First-principles data

formula	symmetry	system	theory	remark	result	expt.
CO2 (carbon dioxide)	P42/mnm, tetragonal	-	PBEsol+D3	-	computed bandgap energy 6.72 eV	-
MnPt3Ni12	P4/mmm, tetragonal	on the lattice of MnCo3Ni12	GGA-PBEsol	-	magnetic moment per atom 0.61 μB/atom	-
VRu7	Fm-3m, cubic	-	optB86b-vdW	doubtful	density of states within about 0.2 eV of the Fermi energy 1.030 states/eV per atom	-
LiGaSe2 (LGSe)	I-42d, tetragonal	-	WC	-	computed bandgap energy 2.08 eV	band gap = 3.4 eV (powder, optical band gap)